Calculated properties

## hexagonal InGaO₃ in P6₃/mmc, ε_[112̄0] = -2.25%, uniaxial
r²SCAN results
remark: without LO-TO splitting
highest zone-center phonon frequency: 673 cm-1

## tetragonal Ni₂CuGa₄ in I4/mmm
HSE results
remark: without LO-TO splitting
highest zone-center phonon frequency: 264 cm-1

## trigonal Ge₃SeTe₂ in P3m1, +1.2% (0001) biaxial strain
PET-OMat-S (machine-learned potential) results
remark: without LO-TO splitting
highest zone-center phonon frequency: 179 cm-1

## Al4N3P in Cm, +0.75% shear strain between [010] and [100]
r²SCAN results
remark: without LO-TO splitting
highest zone-center phonon frequency: 661 cm-1

## trigonal MgLaNi₂Sb₂ in P3̄m1
SevenNet-0 (machine-learned potential) results
remark: without LO-TO splitting
highest zone-center phonon frequency: 226 cm-1

## cubic copper(II) oxide in F4̄3m
GGA-PBEsol results
remark: without LO-TO splitting
highest zone-center phonon frequency: 330 cm-1
measured: CuO (monoclinic (tenorite), C2/c): highest zone-centre phonon = 625 cm⁻¹ (powder, 300 K, Raman spectroscopy)

## NaAuI2 in P63/mmc
r²SCAN results
remark: without LO-TO splitting
highest zone-center phonon frequency: 206 cm-1

## rhombohedral ordered In₀.₂Al₀.₈As₀.₈Sb₀.₂ in R3m
PET-OMat-S (machine-learned potential) results
remark: without LO-TO splitting
highest zone-center phonon frequency: 364 cm-1

## CsRb2Na3P2 in R-3m, on the lattice of CsRb2Na3As2
GGA-PBEsol results
remark: without LO-TO splitting
highest zone-center phonon frequency: 283 cm-1

## AlPtS2 in R-3m
GGA-PBEsol results
remark: without LO-TO splitting
highest zone-center phonon frequency: 462 cm-1

## rhombohedral ordered Mg₀.₅Zn₀.₅Se₀.₅Te₀.₅ in R3m
GGA-PBEsol results
remark: without LO-TO splitting
highest zone-center phonon frequency: 271 cm-1

## rhombohedral PtAl₄ in R3̄m, constrained to the NiAl₄ lattice
PET-OMat-S (machine-learned potential) results
remark: without LO-TO splitting
highest zone-center phonon frequency: 405 cm-1

## monoclinic ordered ZnSnAs₁.₅Sb₀.₅ in C2
GGA-PBEsol results
remark: without LO-TO splitting
highest zone-center phonon frequency: 235 cm-1

## wurtzite MgSe in P63mc, +2.4% biaxial strain in the (11-20) plane
GGA-PBEsol results
remark: without LO-TO splitting
highest zone-center phonon frequency: 284 cm-1

## rhombohedral GaSb₃STe₅ in R3m
rVV10 results
remark: without LO-TO splitting
highest zone-center phonon frequency: 198 cm-1

## rhombohedral Al₃B₂P₃As₂ in R3m, -1.5% (0001) biaxial strain
GGA-PBEsol results
remark: doubtful: the smearing may have much effect on the result; without LO-TO splitting
highest zone-center phonon frequency: 733 cm-1